| crystal | symmetry | system | theory | remark | theoretical band gap Eg [eV] | observed |
|---|---|---|---|---|---|---|
| monoclinic HfO₂ | P2₁/c | - | DFT-PBE | doubtful | 4.03 | band gap 5.9 eV |
| MnFeNi2P2 | Pmn21 | - | DFT-PBEsol | - | 0.00 | - |
| rock-salt CsF | Fm-3m | +3% biaxial strain in the (001) plane, other dimensions held | HSE06@PBE | - | 7.26 | unstrained CsF (Fm-3m): band gap 10.0 eV |
| wurtzite BeTe | - | (0001) in-plane biaxial strain of -0.75% | GW (G0W0@PBEsol) | - | 3.01 | unstrained BeTe (F-43m): band gap 2.8 eV (indirect) |
| In₃Au₂Pd | Cmmm | (100) in-plane biaxial strain of -3% | DFT-r2SCAN | - | 0.00 | - |
| Ga2NP | P3m1 | at 5 GPa | DFT-PBEsol | - | 0.00 | - |
| Mo | - | at 9 gigapascals | DFT-r2SCAN | - | 0.00 | Mo (Im-3m) at ambient pressure: band gap 0 eV (a metal, no gap) |
| InGaPAs | Pmm2 | +1.5% biaxial strain in the (001) plane | MS2 | - | 0.43 | - |
| Co₅Rh₂Ru₂Ta₃ | Pmm2 | (001) in-plane biaxial strain of +3% | DFT-PBE | - | 0.00 | - |
| Mo₂S₃Se | P3m1 | uniaxial strain ε = -1.5% along [11̄00] | GW (G0W0@LDA) | doubtful | 1.37 | Mo2S3Se (alloy, P63/mmc): optical gap 1.79 eV (1 layer, photoluminescence) |
| AuMg₃ | P6₃/mmc | (0001) in-plane biaxial strain of -0.8% | optB88-vdW | - | 0.00 | - |
| 2H-WSe₂ | - | (0001) in-plane biaxial strain of +3% | DFT-HSE06 | - | 1.27 | unstrained WSe2 (P63/mmc): band gap 1.2 eV (indirect) |
| zinc-blende ZnS | F-43m | - | GW (G0W0@PBE) | - | 3.25 | band gap 3.54 eV (β, 300 K) |
| SnCdSSe | Pm | -1.5% biaxial strain in the (001) plane | optB88-vdW | - | 0.00 | - |
| MoSi₇C₈ | R3m | at 2 gigapascals | r²SCAN+rVV10 | - | 0.00 | - |
| AlInPAs | Pmm2 | at 1 gigapascals | DFT-PBEsol | - | 1.06 | - |
| TlAuCl₄ | C2/m | - | vdW-DF-C09 | - | 0.00 | - |
| RePtSe₄ | P3m1 | - | rev-vdW-DF2 | - | 0.00 | - |
| GeSi5N8 | I-4 | - | GFN1-xTB (tight binding) | - | 3.73 | - |
| PtSnS₃Se | P3m1 | (0001) in-plane biaxial strain of -1.6% | DFT-PBE | - | 0.61 | - |
| In8WSSe6 | P3m1 | at 0.5 GPa | DFT-r2SCAN | - | 0.00 | - |
| zinc-blende AlP | F-43m | - | DFT-HSE06 | - | 2.32 | band gap 2.42 eV (298 K) |
| InZnScO₄ | R3m | uniaxial strain ε = -0.8% along [112̄0] | PBE0 | - | 4.19 | - |
| GaScN₂ | P4̄m2 | uniaxial strain ε = +1.5% along [100] | GLLB-SC | - | 3.50 | - |
| AlAg | P6̄m2 | uniaxially strained by +2.4% along [0001], zero transverse strain | DFT-PBEsol | - | 0.00 | - |
| Bi₃SbSe₃Te₃ | R3m | sheared by +4.5% between the [112̄0] and [11̄00] axes | HSE03 | - | 0.29 | - |
| Cu₅AgNiPt | Pmm2 | uniaxial strain ε = +1.5% along [001] | DFT-PBE | - | 0.00 | - |
| Cs4F2ICl | P4/mnc | - | DFT-PBEsol | - | 3.77 | - |
| calcite-type NaNO₃ | - | at 8 gigapascals | DFT (LDA) | - | 2.99 | - |
| Ru₂HoGe₂ | I4/mmm | - | DFT-PBEsol | - | 0.00 | - |
| Li2O | Fm-3m | - | GLLB-SC | - | 9.25 | band gap 8.0 eV |
| WNbTe₄ | - | two-dimensional (2D) nanosheet | PBE+rVV10L | - | 0.00 | - |